C13H10N4S5 (space group C2) (pressure: 1 GPa) was studied in MS1, where its calculated smallest direct gap equals 0.584 eV. Within DFT (r2SCAN), EuSe2 (space group I4/mmm) is found to have a spin polarisation near the Fermi level of 88.62 %, a largest spin moment on one atom of 6.277 μB and an energy relative to the P4/nmm structure of 10.13 meV/atom. Co3Pt (space group I4/mmm) was studied in BEEF-vdW (remark: doubtful: it includes the strain energy of another functional's geometry), where its formation energy equals -0.02 eV/atom. Within PET-OMAD-S (machine-learned potential), Cu2RhAl3 (space group P4/mmm) is found to have a volume of 13.0 Å³/atom. NaCl-type YS was studied in DFT-PBEsol, where its elastic constant C44 equals 25.01 GPa, its Poisson's ratio (Hill average) equals 0.294, its longitudinal speed of sound in a polycrystal equals 5.871 km/s, its transverse speed of sound in a polycrystal equals 3.171 km/s and its elastic Debye temperature equals 386.1 K. In experiments on it, the C44 is 30 GPa, the Poisson's ratio is 0.284 (NaCl type, polycrystal), the longitudinal speed of sound is 5.794 km/s (single crystal, isotropic average of ultrasonic single-crystal elastic constants), the transverse speed of sound is 3.18 km/s (from the elastic constants, on a single crystal) and the Debye temperature is 358 K (single crystal, calorimetric, low-temperature specific heat). Within hybrid DFT (HSE06), Cr3PtAu4 (space group P2/m) (+2.4% axial strain along [100] at fixed cross-section) is found to have a net magnetic moment of 0.00 μB/atom. CsAgBr2 (space group P4/nmm) was studied in hybrid DFT (HSE06), where its volume equals 37.1 Å³/atom. As measured, CsAgBr2 (Cmcm) has a volume of 33.86 Å³/atom (diffraction). Within hybrid DFT (HSE06), Li2CdTe2 (space group P21/m) (pressure: 1 GPa) is found to have a calculated smallest direct gap of 1.534 eV. Within PET-MAD-S 1.6 (machine-learned potential), Mg3Y3ZnSi2 (space group P-62m) is found to have a bulk modulus of 65 GPa. Within DFT (LDA), chalcopyrite AgAlSe2 (space group I-42d) is found to have a calculated band gap of 1.00 eV. Measurements on AgAlSe2 (I-42d) find a band gap of 2.55 eV. Within r2SCAN+SOC, TaPd6Zn (space group P4/mmm) (pressure: 3 GPa) is found to have a calculated band gap of 0.00 eV. Ag2SnSe2Te (space group Cmc21) was studied in MACE-MPA-0 (machine-learned potential), where its formation energy equals -0.23 eV/atom. K2NiF4-type Ca2GeO4 (space group I4/mmm) (uniaxial [110] strain of +1.5%) was studied in DFT (r2SCAN), where its calculated band gap equals 3.83 eV. AuCuIn2Pb4 (space group P3m1) was studied in PET-MAD-S 1.6 (machine-learned potential), where its bulk modulus equals 50 GPa. Within MACE-MPA-0 (machine-learned potential), AlBPSb (space group Pm) is found to have a lowest optical phonon at the zone centre (negative if imaginary) of 77.86 cm⁻¹. Within DFT-PBEsol, Co4RhNiAl6 (space group Imm2) (+1% uniaxial strain along [001], other dimensions held) is found to have a mean distance to the nearest neighbour of 2.460 Å, a shortest distance from Rh to its first shell of neighbours of 2.504 Å and a longest distance from Rh to its first shell of neighbours of 2.884 Å.